Computed values

Ba2InGa3 (Cm)
functional: PBEsol
formation energy per atom: -0.51 eV per atom

TaRuNiCu (Pmmm)
functional: PBEsol
remark: without LO-TO splitting
highest Γ-point phonon frequency: 262 cm^-1

9R-barium ruthenate (R-3m), under uniaxial strain of +1.6% in the [0001] direction
functional: SOGGA11
cell volume per atom: 14.5 Å³ per atom
measured: unstrained BaRuO3 (R-3m): volume = 13.78 Å³/atom (diffraction)

In2TeSe (R3m)
functional: r2SCAN+rVV10
effective mass of electrons: 0.09 m_e

Zr2Ge (P4/nmm)
functional: r2SCAN-L
DOS within ~0.2 eV of EF: 0.687 states/eV per atom

Ni6In2C (Fm-3m)
functional: revTPSS
formation energy per atom: -0.15 eV per atom

TiAlC (P4/nmm)
functional: PBEsol
formation energy per atom: -0.51 eV per atom

Ti4ZnInP2 (P-6m2)
functional: optB88-vdW
computed electronic band gap: 0.00 eV

MgZn3SSe3 (Pmm2)
functional: r²SCAN
static dielectric constant ε0: 8.6

BaCa4Cd (P4/mmm)
functional: PBEsol
DOS within ~0.4 eV of EF: 1.167 states/eV per atom
largest normal-mode wavenumber at the simulation cell's Brillouin-zone center: 171.8 cm^-1

Ti5C2N3 (P-6m2)
functional: r²SCAN
DOS within ~0.2 eV of EF: 0.707 states/eV per atom

CoCuSn4 (P4/mmm)
functional: MACE-MPA-0 (machine-learned potential)
c44: 13.63 GPa
Voigt-Reuss-Hill Poisson ratio ν_VRH: 0.358
longitudinal acoustic velocity (polycrystalline average): 3.538 km s⁻¹
S-wave velocity of the polycrystalline material: 1.663 km s⁻¹
Debye temperature from elastic constants: 200.8 K

ZnLaPt2Al2 (P-3m1)
functional: HSE06
formation energy per atom: -1.03 eV per atom

Fr2TlInCl6 (Fm-3m)
functional: RS-DDH
computed electronic band gap: 4.55 eV

h-boron nitride (P63/mmc), -1.2% (0001) biaxial strain
functional: r2SCAN+rVV10
cell volume per atom: 8.6 Å³ per atom
measured: unstrained BN (P63/mmc): volume = 9.04 Å³/atom (diffraction)

Ti4ZnCoN2 (Amm2), +2.4% (010) biaxial strain
functional: HSE06
DOS within ~0.2 eV of EF: 0.406 states/eV per atom
energy relative to the unstrained structure: 16.99 meV atom⁻¹
mean in-plane stress (negative in compression): 9.128 GPa

Rb2AsF5 (I4mm), keeping the Cs2AsF5 lattice
functional: PET-MAD-S 1.6 (machine-learned potential)
remark: without LO-TO splitting
highest Γ-point phonon frequency: 592 cm^-1

Na2TaBiO6 (R3), 8 GPa
functional: LDA
computed minimum direct band gap: 2.184 eV

HfPdPb (F-43m)
functional: RPA@r2SCAN
formation energy per atom: -0.51 eV per atom

Ba2RuAlO6 (Fm-3m), +1.5% [110]/[001] shear strain
functional: LDA
remark: not the ground state
magnetic moment: 0.22 μB/atom

Mg2PbSiPAs3 (P1)
functional: PBEsol
cell volume per atom: 25.3 Å³ per atom

Mg2Sc6C (Fm-3m)
functional: LDA
bulk modulus B: 67 GPa

In2GaAl3P6 (C222)
functional: r²SCAN
ρ_calc: 3.548 g/cm3
average nearest-neighbour interatomic distance: 2.404 Å
cell parameter a: 5.616 Å
length of lattice vector b: 16.84 Å
cell parameter along the c axis: 5.603 Å
P-site bond length averaged over the 4 nearest neighbours: 2.432 Å

CsRbNa2S2 (P4mm)
functional: HSE06
formation energy per atom: -1.16 eV per atom

InAl2NP2 (I-4m2)
functional: MACE-MPA-0 (machine-learned potential)
isotropic shear modulus μ (Hill approximation): 38.96 GPa
Young's modulus E in the Hill approximation: 103.9 GPa
c11: 172.9 GPa
c12: 64.17 GPa
c13: 85.17 GPa
c33: 123.4 GPa

TaTiC (Pmmn)
functional: PBEsol
bulk modulus B: 209 GPa

BaSr3Ag4Sb4 (C2/m)
functional: MS-B86bl
remark: doubtful: it includes the strain energy of another functional's geometry
formation energy per atom: -0.80 eV per atom

MgPt6Zn (Fm-3m)
functional: HSE06
remark: doubtful
DOS within ~0.2 eV of EF: 0.727 states/eV per atom

H4CuO2Br2 (C2/m)
functional: PBEsol
remark: not the ground state
cell volume per atom: 15.1 Å³ per atom

TiAu2 (I4/mmm)
functional: vdW-DF-cx
DOS within ~0.2 eV of EF: 0.644 states/eV per atom
mean Fermi velocity ⟨vF⟩: 2.173 10⁵ m/s
spin polarization around the Fermi energy: 27.92 %
maximum atom-resolved spin moment: 0.285 Bohr magnetons

AlYO3 (R-3)
functional: PBEsol
remark: doubtful
effective mass of electrons: 0.63 m_e

SrNiMn2 (R3m)
functional: PET-OMat-S (machine-learned potential)
remark: not the ground state
isotropic shear modulus μ (Hill approximation): 20.66 GPa
Young's modulus E in the Hill approximation: 52.42 GPa
c11: 79.85 GPa
c12: 27.00 GPa
c13: 16.65 GPa
c33: 63.72 GPa